Calculated properties

## cyclohexasulfur (elemental sulfur), (0001) plane strained biaxially by +1.5%
rev-vdW-DF2 results
calculated band gap: 1.66 eV
observed: unstrained S (native sulfur, Fddd): band gap 2.6 eV (approximate)

## LaZnIn [P63mc]
HSE results
calculated band gap: 0.00 eV

## titanium(IV) oxide(B) [C2/m, No. 12], shear strain of +6.75% between the [001] and [010] directions
GFN1-xTB (tight binding) results
calculated band gap: 2.03 eV
observed: TiO2 (TiO2 (B), C2/m): band gap 3.0 eV (n-type)

## V<sub>6</sub>AlSn [P-3, No. 147]
HSEsol results
calculated band gap: 0.00 eV

## LaYScAlO<sub>6</sub> [R3, No. 146], uniaxial [11-20] strain of -0.5%
r²SCAN results
calculated band gap: 4.87 eV

## 2H-aluminum monophosphide, -2.25% (0001) biaxial strain, out-of-plane dimension fixed
GW (G0W0 from PBEsol) results
calculated band gap: 2.68 eV
observed: unstrained AlP (F-43m): band gap 2.5 eV (4 K, excitonic edge of the indirect gap)

## Co<sub>3</sub>Si [Pm-3m, No. 221], ferromagnetically ordered
HSE results
calculated band gap: 0.00 eV
observed: Co3Si (phase not stated): band gap 0 eV (metallic, no gap)

## C<sub>34</sub>H<sub>16</sub> [P2<sub>1</sub>/c, No. 14], -2.25% (001) biaxial strain, out-of-plane dimension fixed
SCAN+rVV10 results
calculated band gap: 1.53 eV

## C6H8N3O5Re [P-1]
r2SCAN+rVV10 results
calculated band gap: 3.51 eV

## NaBaLaBr<sub>6</sub> [P3, No. 143], (0001) plane strained biaxially by -0.5%
TASK results
calculated band gap: 4.07 eV

## Pb<sub>5</sub>SSe<sub>2</sub>Te<sub>2</sub> [R-3m, No. 166], ordered, space group R-3m, 14% unlike pairs
GGA-PBEsol results
calculated band gap: 0.31 eV

## NbW<sub>3</sub>SSe<sub>7</sub> [P3m1, No. 156], at a pressure of 4.5 GPa
HSE06+D3(BJ) results
calculated band gap: 0.00 eV

## CdZn<sub>3</sub>Se<sub>2</sub>Te<sub>2</sub> [Pmm2, No. 25]
TASK results
calculated band gap: 2.15 eV

## C<sub>17</sub>H<sub>13</sub>F<sub>3</sub>O<sub>5</sub>S [P-1, No. 2]
HSE06+D3(BJ) results
calculated band gap: 2.29 eV

## C<sub>3</sub>H<sub>3</sub>IN<sub>2</sub>O<sub>3</sub> [P2<sub>1</sub>/m, No. 11]
HSE06+D3(BJ) results
calculated band gap: 3.83 eV

## BST 50/50 [R3m, No. 160]
HISS results
calculated band gap: 4.34 eV
observed: BaSrTi2O6 (alloy, Pm-3m): band gap 3.46 eV (film, optical absorption edge)

## YNi<sub>3</sub>Si<sub>2</sub> [P6/mmm, No. 191]
BEEF-vdW results
calculated band gap: 0.00 eV

## CdSr<sub>2</sub>RhO<sub>5</sub> [Immm, No. 71], (001) plane strained biaxially by -0.75%
HSE results
calculated band gap: 0.00 eV

## Ga<sub>5</sub>Al<sub>3</sub>N<sub>7</sub>As [P3m1, No. 156]
r2SCAN+rVV10 results
calculated band gap: 0.00 eV

## C28H20N2O2S2 [P21/c], at 2 GPa
SOGGA results
calculated band gap: 1.08 eV

## CoCuO<sub>4</sub> [I4<sub>1</sub>md, No. 109], at a pressure of 16 GPa
GGA-PBEsol results
calculated band gap: 0.00 eV

## Ti<sub>2</sub>Pd<sub>2</sub>GaSb [Pmn2<sub>1</sub>, No. 31]
HSE results
calculated band gap: 0.82 eV

## CoPtNi<sub>3</sub>Al<sub>3</sub> [Amm2, No. 38]
HSE results
calculated band gap: 0.00 eV

## HfW<sub>2</sub>C<sub>2</sub> [R-3m, No. 166]
r²SCAN results
calculated band gap: 0.00 eV